Simulation summary

Formula  Space group  Functional  Bulk modulus [GPa]  experiment
uvarovite (Ca₃Cr₂Si₃O₁₂)  -  r2SCAN+U  161  bulk modulus = 165.2 GPa (uvarovite)
K2TaO3F  I4mm  r²SCAN  83  -
Rb7LiC48Cl8  Pm  r2SCAN+rVV10  85  -
VReCo2Si2  Imm2  r²SCAN  287  -
Y2AlSi2  Immm  GGA-PBE  88  -
LiSeO₃F  P1  r²SCAN  6  -
beta-Si3N4  P63/m  GGA-PBE  233  bulk modulus = 220 GPa (β, ceramic, isotropic polycrystal)
MgWRu₈  Amm2  r²SCAN  286  -
KPt2Cd4  P4/mmm  r²SCAN  37  -
GdPtCd  P-62m  r²SCAN  102  -
NiCuBeSi  P4/nmm  r²SCAN  185  -
YPb₂  Cmcm  r²SCAN  57  -
CsTe₂O₆  R-3m  r²SCAN  116  -
CrB-type ScSi  Cmcm  GGA-PBE  102  -
Li₃BeCd₂P₃  Cc  r²SCAN  62  -
TlUS₃  Pnma  r2SCAN+rVV10  30  -
SrEuPt₂P₂  P-3m1  r²SCAN  98  -
matlockite-type BaIF  P4/nmm  r2SCAN+rVV10  35  bulk modulus = 47 GPa
RbY2Cl7  Cmmm  r²SCAN  33  -
Pt7Cu  Fm-3m  GGA-PBE  238  -
Tl₂AgCuTe₂  Pmc2₁  r2SCAN+rVV10  48  -
Rb₂PdTeO₅  Imma  r²SCAN  93  -
Eu2Pt2In  C2/c  r²SCAN  77  -
CsAg₂I₃  Cmcm  r2SCAN+rVV10  14  -
Li5Mg2Cd3P5  I-4m2  r²SCAN  58  -
Zn2TiO4  Imma  GGA-PBE  154  Zn2TiO4 (alloy, Fd-3m): bulk modulus = 162 GPa (synchrotron XRD in a diamond-anvil cell)
Bi2O2Te  I4/mmm  r²SCAN  80  -
Na₂Pb(CO₃)₂  R-3  r²SCAN  55  -
AgInTe₂  Pna2₁  r2SCAN+rVV10  44  AgInTe2 (I-42d): bulk modulus = 34.01 GPa (powder)
NbVSi₄  P6₄22  r²SCAN  183  -
YCd₂  P6/mmm  r²SCAN  62  -
Gd2ZnSb4  P-4m2  r²SCAN  63  -